First-principles data

With rev-vdW-DF2, we obtain for ScGe2SbTe5 (space group P3m1) a volume per atom of 29.2 Å³/atom.
With vdW-DF, we obtain for PbSnTe2 (space group P4/mmm) (+1.5% uniaxial strain along [100]) a volume per atom of 37.3 Å³/atom.
With revPBE+D3, we obtain for In3PSb2 (space group Imm2) (-1.5% uniaxial strain along [100]) a volume per atom of 32.2 Å³/atom.
Calculations on Ga5Al3N3As5 (space group P3m1) with PET-OMAD-S (machine-learned potential) yield a volume per atom of 18.0 Å³/atom.
With PET-OMat-S (machine-learned potential), we obtain for Ga6NP5 (space group C222) a volume per atom of 19.1 Å³/atom.
With MACE-MPA-0 (machine-learned potential), we obtain for NbV3O8 (space group P2/m) a volume per atom of 11.0 Å³/atom.
Calculations on CsPbCl2Br (space group P4/mmm) (-3% uniaxial strain along [100]) with DFT-PBEsol yield a volume per atom of 36.4 Å³/atom.
With DFT-PBEsol, we obtain for WZ GaAs a volume per atom of 22.7 Å³/atom. When GaAs (F-43m) is measured, the volume is 22.59 Å³/atom (diffraction).